crystal; symmetry; system; expt.; functional; remark; result
ScRh6P4 (scandium rhodium phosphide); P-6; at the r2SCAN equilibrium geometry; -; HSE06 + Boltzmann transport with a constant mean free path; "the same calculation in r2SCAN missed its lab check; so anisotropic that a polycrystal's value can lie far from the mean"; "apparent carrier density from the size of the mean Hall coefficient at 295 K 8.92 ×10²² cm⁻³; Hall mobility at 295 K per nm of mean free path 0.195 cm²/(V s)"
hydroxylated monoclinic ZrO2(-111), with 4.5 bridging OH per nm², carrying the product of O-H* + MoO2Cl2 → O-MoO2Cl* + HCl; -; H2 adsorbed, in-plane cell area 1.33 nm²; -; transition-state theory on HSE06-D3(BJ)//r2SCAN+rVV10; "not checked against measurements; the precursor's own reaction is doubtful"; "log10 of the rate constant of molecular desorption in s⁻¹ (150 °C) 12.7; log10 of the rate constant of molecular desorption in s⁻¹ (250 °C) 13.0"
hydrogen-covered silicon (001)-2×1 surface containing rebonded SB steps; -; "reaction AsH3(g) + H* → AsH2* + H2(g) (exchange with a surface group; the two bonds swap partners) at a surface Si atom that is rebonded to a step, in-plane supercell area 4.73 nm²"; -; RPBE//r2SCAN+rVV10; "not checked against measurements; a lower path may exist"; "activation barrier (from the adsorbed state) 1.96 eV; transition-state energy (relative to the separated reactants) 2.10 eV; reverse barrier (from the adsorbed products) 2.22 eV; overall barrier (largest rise from any state to a later one, desorption included) 2.10 eV"
CCN adsorbed on Si-terminated MnP-type RhSi(011) (axes b < a < c); -; -; -; RPBE//rev-vdW-DF2; the same calculation in rev-vdW-DF2 missed its lab check; formation energy (against CH4(g), NH3(g) and H2(g)) 5.53 eV
isolated Cu adatom on Cu(111) biaxially stretched by 3%; -; -; -; RPBE; the same calculation in r2SCAN+rVV10 missed its lab check on metal adatoms; adsorption energy from the free atom (negative if bound) -2.281 eV
Ti segregant at the coincidence interface between Mo(110) and β-Si3N4(0001); -; interfacial solute density of one atom per 1.05 nm², 15:2 surface cells in coincidence at 19.5°, Si3N4 side strained by 3.6% and 1.5%; -; r²SCAN; "not checked against measurements; an idealized interface, with no sites tried inside the Si3N4"; segregation energy from a substitutional site in bulk Mo (negative if bound) (most stable site) -0.66 eV
conversion of NH3* + F* to NH2* + HF* on the Si termination of C49-TiSi2(021) (cell axes a < c < b); -; -; -; optB88-vdW//rev-vdW-DF2; not checked against measurements; reaction energy (each species adsorbed separately) 0.49 eV
gas-phase reaction cyclo[C(CH2)CHCHCHCH] → cyclo[C(CH)CHCHCHCH] + H; -; -; -; a collision-limit estimate on r2SCAN-D4//PBE0-D3(BJ) with Lindemann falloff; not checked against measurements; log10 of an upper bound on the rate constant in s⁻¹ (300 °C, in 100 Pa of N2) -23.5
amorphous organosilica (SiCOH) with a quarter of its siloxane linkages replaced by Si-CH2-Si (represented by Si32C16O48H32); -; one HF molecule; -; transition-state theory on PBE0-D3(BJ) on r2SCAN+rVV10 geometries; "not checked against measurements; the glass is a bond-switching model; uncertain by an order of magnitude or more; a real film may be far more permeable"; "log10 of the permeability in mol/(m s Pa) (dilute gas, 200 °C, median over 5 cells) -14.7; log10 of the permeability in mol/(m s Pa) (dilute gas, 400 °C, median over 5 cells) -14.8"
Zr-Ir-Sn compound ZrIrSn; P-62m; -; a = 7.32, c = 3.661 Å (diffraction); r²SCAN; -; "lattice constant a 7.314 Å; lattice constant c 3.745 Å"
amorphous-state HfF4; -; reaction Hf* + 4 F* + 2 pyridine(g) → Hf vacancy + HfF4(py)2(g) (py = pyridine) at a top Hf atom (originally bonded to 6 F), 1.39 nm² slab cell; -; HSE06-D3(BJ)//r2SCAN+rVV10; "not checked against measurements; one site of one small amorphous model"; overall reaction energy per atom removed 0.60 eV
cleavage of iodine from surface-bound CH3I, with CH3 and I both staying adsorbed, on Mo3Si(110) terminated by silicon; -; -; -; r2SCAN+rVV10//rev-vdW-DF2; the same calculation in rev-vdW-DF2 missed its lab check; "activation barrier from the adsorbed reactant 0.85 eV; energy of the transition state relative to the gas-phase reactant 0.04 eV"
B at the Mo(110)/TiN(001) coincidence interface; -; interfacial solute density of one atom per 0.84 nm², 12:10 surface cells in coincidence at 26.2°, TiN side strained by -1.9% and -4.1%; -; RPBE; "the same calculation in r2SCAN missed its lab check; an idealized interface, with no sites tried inside the TiN; the fracture surfaces are metastable"; Rice-Wang change in the work of separation per solute atom (negative if embrittling) (solute on the Mo fracture surface) 1.10 eV
gas-phase reaction SiH3Me + H2O → SiH3(OH) + CH4; -; -; -; transition-state theory on CCSD(T)//PBE0-D3(BJ); "not checked against measurements; the barrier from the reactants' complex may be much higher"; "log10 of the rate per molecule in s⁻¹ under 100 Pa of the co-reactant (200 °C) -18.9; log10 of the rate per molecule in s⁻¹ under 100 Pa of the co-reactant (300 °C) -15.0; log10 of the rate per molecule in s⁻¹ under 100 Pa of the co-reactant (400 °C) -12.3"
isolated potassium atom on a free-standing hexagonal BN monolayer with a single nitrogen vacancy; -; initial adsorption site, atom arriving from below; -; r2SCAN+rVV10; this method missed its lab check; height above the sheet's mid-plane -2.64 Å
O vacancy occupied by two H in amorphous In-Ga-Zn oxide with In:Ga:Zn = 1:3:2; -; averaged over sites, Fermi level at EC, chemical potentials from ½O2 and ½H2; -; HSE06 (relaxed in HSE06); "a learned potential made the glass; not checked against measurements"; "formation energy (charge +2) 3.52 eV; formation energy (charge 0) 4.07 eV"
the Σ77 (645)[11-2] symmetric tilt grain boundary in CsCl-type RhAl; -; -; -; r²SCAN; not checked against measurements; work of separation 3.12 J/m²
low-density amorphous structure of InGaZnO4 at 5.24 grams per cubic centimetre; -; "Zn atom (bonded to 3 O; 2.57 Å from the defect) at an O vacancy (charge 0; the missing O was bonded to 2 In and 2 Zn; nearest metals In at 2.1 Å, In at 2.1 Å, Zn at 2.5 Å, Zn at 2.6 Å and Ga at 3.7 Å)"; -; r²SCAN; "not checked against measurements; a learned potential made the glass; includes a lasting rearrangement of the glass; with the core hole its sign may differ"; "initial-state Zn 1s binding-energy shift (relative to its element's mean in the defect-free film) 0.67 eV; initial-state Zn 1s binding-energy shift (relative to the same atom without the defect) -0.13 eV"
product complex of the gas-phase reaction SiCl3(CH2CH2CH3) + Si(OH)(NH2)3 → Si(NH2)3(OSiCl2(CH2CH2CH3)) + HCl; -; "singlet; second reactant: a molecular model of a silanol on nitride; surface modeled: silicon nitride"; -; ωB97X-D3(BJ); -; "entropy at 298 K and 1 bar relative to the separated reactants -179.1 J/(mol K); total Hirshfeld charge on the first reactant's atoms -0.09 e"
gas-phase dissociative electron attachment e⁻ + SbMe2(NHMe) → SbMe(NHMe) + CH3⁻; -; -; -; CCSD(T)//ωB97X-D3(BJ); not checked against measurements; thermochemical threshold energy at 0 K 2.41 eV
gaseous SiH2(NEt2)2; -; name: bis(diethylamino)silane (BDEAS); -; ωB97M-V without VV10//ωB97X-D3(BJ); -; dipole moment 1.07 D
bixbyite In2O3; -; point defect Bi(In), energetically preferred configuration in each charge state; -; r²SCAN; not checked against measurements; "lowest principal value of the elastic dipole (positive if it expands the crystal) (charge +2, Fermi level at the valence band top) 4.4 eV; middle principal value of the elastic dipole (positive if it expands the crystal) (charge +2, Fermi level at the valence band top) 4.4 eV; highest principal value of the elastic dipole (positive if it expands the crystal) (charge +2, Fermi level at the valence band top) 7.4 eV"
WN (tungsten nitride); Pm-3m; point defect Mn(W); -; optB86b-vdW on r2SCAN geometries; -; magnetic moment of Mn 1.35 μB
aqueous oxidation of the Si-Si bond of Si(OSiH3)(SiH3)(OH)-SiH3 (a cluster model of silicon with oxygen) by H2O2; -; alternative path (not the lowest found) via multi-step oxidation, 3 extra explicit waters, 1 M etchant; -; ωB97M-V/C-PCM//B3LYP-D4; this method missed its lab check; Gibbs energy barrier at 25 °C (largest rise from the reactants or any minimum reached first) 105.4 kJ/mol